r²SCAN-L predicts that fluorite-type cobalt disilicide has an electronic DOS in a window of about ±0.4 eV centered on the Fermi energy of 0.328 states/eV per atom.
hybrid DFT (HSE06) predicts that ordered Ge₀.₂₅Si₀.₇₅ (P2/m) (biaxially strained by -1.5% in the (010) plane) has a computed bandgap of 0.60 eV.
DFT (r2SCAN) gives epsilon-Bi2O3 (Pccn) (-3% biaxial strain in the (100) plane) a lowest zone-center optical phonon frequency (negative if imaginary) of 29.32 cm⁻¹, an average ε_∞ of 5.200 and a long-wavelength refractive index n_∞ averaged over polarisation directions of 2.280. When unstrained Bi2O3 (P21/c) is measured, the refractive index is 2.45 (at 589 nm).
DFT (r2SCAN) predicts that B₆Ge (R3̄m) has an electronic DOS in a window of about ±0.4 eV centered on the Fermi energy of 0.108 states/eV per atom.
revTPSS predicts that ordered TiW₀.₅Mo₀.₅SSe₃ (Pmm2) has a computed bandgap of 0.00 eV.
DFT (LDA) predicts that Fe₂CoIr₆ (P3̄1m) (remark: doubtful: it includes the strain energy of another functional's geometry) has a mixing energy relative to FeIr₂ and CoIr₂ in the P3̄m1 structure of -4.604 meV atom⁻¹.
PBEsol+D3(BJ)-ATM gives GaAlBSb₃ (Imm2) a lowest zone-center optical phonon frequency (negative if imaginary) of 47.64 cm⁻¹.
DFT-PBEsol predicts that ordered WIn₀.₅Ga₀.₅O₄ (Imm2) (under 3 GPa pressure) has a volume per atom of 11.2 Å3/atom.
DFT (r2SCAN) predicts that Ta₃MoSi₂ (Cmmm) has a volume per atom of 15.8 Å3/atom.
OFR2 gives RbK2Cu3P2 (R-3m) a volume per atom of 23.0 Å3/atom.
hybrid DFT (HSE06) gives RbCuO (I4/mmm) a computed bandgap of 2.75 eV.
PET-OMat-S (machine-learned potential) gives ordered In₀.₄Ga₀.₄Al₀.₂As (R3m) a lowest zone-center optical phonon frequency (negative if imaginary) of 33.62 cm⁻¹.
DFT-PBEsol predicts that CuCdAlS₃ (Cm) (remark: doubtful) has a hole eff. mass (directional harmonic avg.) of 0.445 m₀.
DFT-PBEsol gives ordered CuGaS₀.₅Te₁.₅ (C2) (biaxially strained by +2% in the (001) plane, cell otherwise fixed) (remark: without LO-TO splitting) a highest-frequency Γ mode without LO–TO splitting of 280 cm⁻¹.
DFT (LDA) gives ordered In₀.₅Ga₀.₅S (P3m1) a bulk modulus of 35 GPa.
DFT (r2SCAN) predicts that CuAu-ordered CuInTe2 (P-4m2) has an elastic stiffness coefficient c33 of 68.53 GPa, an elastic stiffness coefficient c44 of 29.42 GPa, an isotropic Poisson ratio (VRH) of 0.309, a polycrystalline longitudinal sound velocity of 3.629 km s⁻¹, a transverse acoustic velocity v_T in polycrystalline form of 1.907 km s⁻¹ and a Debye temperature (elastic) of 203.6 K. Experiment gives CuInTe2 (I-42d) a longitudinal speed of sound of 3.516 km/s (polycrystal, 295 K, ultrasonic pulse-echo), a transverse speed of sound of 1.85 km/s (at room temperature, by ultrasonic pulse-echo, on a polycrystal) and a Debye temperature of 195.1 K (T to 0 K limit). Experiment gives CuInTe2 (I-42d) a Poisson's ratio of 0.313.
DFT (r2SCAN) gives ScNiAs (F4̄3m) (biaxially strained by -0.5% in the (001) plane) a lowest zone-center optical phonon frequency (negative if imaginary) of 209.3 cm⁻¹, a directionally averaged lattice thermal conductivity κ_L at 300 K of 15.64 W/mK, a κ_L perpendicular to c at 300 K of 15.79 W/mK, a lattice thermal conductivity κ_L along c at 300 K of 15.33 W/mK and an average κ_L at 300 K (isotopically pure) of 16.14 W/mK.
r²SCAN+rVV10 gives Li2MgHfSe4 (P2/m) (remark: doubtful: it includes the strain energy of another functional's geometry) a heat of formation of -1.50 eV per atom.
DFT (r2SCAN) gives ordered Al₀.₂₅In₀.₇₅P₀.₇₅Sb₀.₂₅ (Pm) (remark: doubtful) a hole eff. mass (directional harmonic avg.) of 0.352 m₀.
rVV10 gives MnFeO₂ (P4/mmm) a crystallographic density D_x of 5.087 g/cm3, a mean nearest-neighbour distance of 1.978 Å, a lattice parameter a of 3.957 Å, a cell parameter along the c axis of 2.977 Å and a mean bond length between the O site and its 4 nearest neighbours of 1.978 Å.
DFT (r2SCAN) gives Ru₂PdAl₂ (Fmm2) a crystallographic density D_x of 8.802 g/cm3, a mean nearest-neighbour distance of 2.561 Å and an average distance from Pd to its 14 nearest neighbors of 2.842 Å.
GFN1-xTB (tight binding) gives InGa₅AlAs₇ (R3m) a volume per atom of 23.7 Å3/atom.
HLE17 predicts that ordered CdS₀.₈Se₀.₂ (I4̄) has a hole eff. mass (directional harmonic avg.) of 0.464 m₀.
hybrid DFT (HSE06) gives EuLa₂O₄I (P4/mmm) a magnetization M of 0.75 μB/atom.